First-principles data

- ordered Mg0.5Zn0.5O [No. 115], Al on the Mg site, 1 out of 8: PBEsol+D3(BJ) (remark: doubtful) ΔE_sub 0.01 eV
- PtCoNi2Si4 [Pm]: rSCAN electronic DOS in a window of about ±0.4 eV centered on the Fermi energy 0.269 states/eV per atom
- Cs2AgInCl6 double perovskite [Fm-3m]: GGA-PBEsol volume 28.0 Å³/atom [lab value: volume = 28.68 Å³/atom (213 K, diffraction)]
- α-AgF2 [Pbca], sheet, 1 layer: r²SCAN (remark: doubtful: it includes the strain energy of another functional's geometry) E_f -1.20 eV/atom
- K4HgPAs [No. 8]: GGA-PBEsol computed energy gap 0.85 eV
- TiMoSi4 [No. 13], (001) facet, 11.8 Å thick layer: r²SCAN electronic DOS in a window of about ±0.2 eV centered on the Fermi energy 0.429 states/eV per atom
- tetradymite Bi2Te2S, two-dimensional crystal, 2 layers thick: HSE computed energy gap 1.08 eV [lab value: bulk Bi2Te2S (R-3m): band gap = 0.22 eV (polycrystal, from the Seebeck coefficient against temperature)]
- ordered ZnS0.5Se0.5 [No. 160], neutral Zn monovacancy (next to 3 S and 1 Se), 28 atoms/cell: GGA-PBE mean radial displacement of the defect's first coordination shell (positive outward) -0.017 Å, maximum host-atom displacement 0.128 Å
- ordered Cd0.25Hg0.5Zn0.25S [No. 8], (010) facet, 8.2 Å thick layer: PBE+D4 EA 4.62 eV
- ordered In0.375Ga0.375Al0.25N [No. 8], neutral In monovacancy (site 3 of 3), 32 atoms/cell: r2SCAN+D3(BJ)-ATM (remark: doubtful) computed largest energy gap near the Fermi level 0.464 eV
- Ti2CO [No. 166], Hf on the Ti site, Hf doping level: 12.5%: GGA-PBEsol a 3.038 Å, cell length c 15.15 Å, ⟨d⟩ from the doped site to its 6 NNs 2.195 Å, volume change per atom 3.084 %
- silver antimony telluride (AgSbTe2) [No. 166], (11-20) facet, 4.3 Å thick layer: GGA-PBEsol average nearest-neighbor distance 2.700 Å, slab thickness d between the centres of the outermost atoms 2.266 Å, min. internuclear distance 2.675 Å